DFT results

With PBE+U, we obtain for orthorhombic intermetallic EuCoTl [Pnma, #62] a volume per atom of 23.6 Å³ per atom.
With PET-MAD-S 1.6 (machine-learned potential), we obtain for monoclinic intermetallic ScVMo$_2$ [P2/m, #10] (biaxial ε$_∥$ = +1.5%, (010) plane) a lowest zone-center optical phonon frequency (negative if imaginary) of 149.6 1/cm.
With PBEsol, we obtain for trigonal ZrSi$_3$C$_2$Ge$_2$ [P3m1, #156] a volume per atom of 16.9 Å³ per atom.
Calculations on Re2MoO9 [I4/mmm] (I4/mmm order with 67% unlike pairs) with PBE yield a near-Fermi-level density of states (DOS, window half-width ≈ 0.4 eV) of 0.191 states/eV per atom and an energy relative to the P4/mmm ordering of -8.062 meV atom⁻¹.
With PET-OMat-S (machine-learned potential), we obtain for tetragonal intermetallic AgIn$_2$Bi [P4/mmm, #123] an E$_f$ of 0.06 eV atom⁻¹.
Calculations on orthorhombic Sr2Si [Pnma] (+1.5% biaxial strain in the (010) plane) with HSE06@PBE yield a calculated electronic band gap of 0.88 eV.
With LDA, we obtain for monoclinic intermetallic Au$_9$HgSn$_2$ [C2, #5] (biaxial ε$_∥$ = +3%, (001) plane) a near-Fermi-level density of states (DOS, window half-width ≈ 0.4 eV) of 0.298 states/eV per atom.
Calculations on orthorhombic GeSi$_2$O$_6$ [C222, #21] (constrained to the SnSi$_2$O$_6$ lattice) with PBE yield a nearest-neighbor distance averaged over all atoms of 1.676 angstrom and a mean bond length between the Ge site and its 4 nearest neighbours of 1.792 angstrom.
Calculations on 4H-SiC [P6$_3$mc, #186] (biaxial ε$_∥$ = -0.75%, (0001) plane) with PBE yield a volume per atom of 10.4 Å³ per atom. Experiment gives unstrained SiC (51-layer polytype, R3m) a volume of 10.34 Å³/atom (diffraction).
With PBE, we obtain for rhombohedral Sb [R-3m] (remark: doubtful) a near-Fermi-level density of states (DOS, window half-width ≈ 0.4 eV) of 0.143 states/eV per atom.
Calculations on CuAu-I AlGaAs$_2$ (-1% axial strain in the [100] direction) with r2SCAN yield an energy difference ΔE with respect to the unstrained lattice of 0.875 meV atom⁻¹ and a uniaxial tensile stress (negative in compression) of -1.234 GPa.
With PBE, we obtain for δ′-NbN [P6$_3$/mmc, #194] (biaxial ε$_∥$ = +1.6%, (0001) plane) a lowest zone-center optical phonon frequency (negative if imaginary) of 153.5 1/cm.
With r2SCAN, we obtain for cubic intermetallic MgGa$_3$ [Pm$\bar{3}$m, #221] (constrained to the LuGa$_3$ lattice) a near-Fermi-level density of states (DOS, window half-width ≈ 0.2 eV) of 0.330 states/eV per atom, an average Fermi velocity of 12.68 10⁵ m/s, a VRH shear modulus G of 13.36 GPa, a Young's modulus (Voigt–Reuss–Hill average) of 36.95 GPa, an elastic constant C$_{11}$ of 69.88 GPa and an elastic constant C$_{12}$ of 43.51 GPa.
Calculations on orthorhombic GeZr$_2$O$_6$ [C222, #21] with MACE-MPA-0+D3(BJ) (machine-learned potential) (remark: without LO-TO splitting) yield a highest optical phonon frequency at Γ of 874 1/cm.
With PBEsol+U, we obtain for tetragonal barium tin titanium oxide Ba$_3$SnTi$_2$O$_9$ [P4/mmm, #123] (remark: doubtful) a directionally averaged hole effective mass (harmonic mean) of 1.138 m_0.
Calculations on monoclinic yttrium iron oxide YFe$_2$O$_4$ [C2, #5] with r2SCAN yield a largest on-site spin moment of 3.950 μ_B.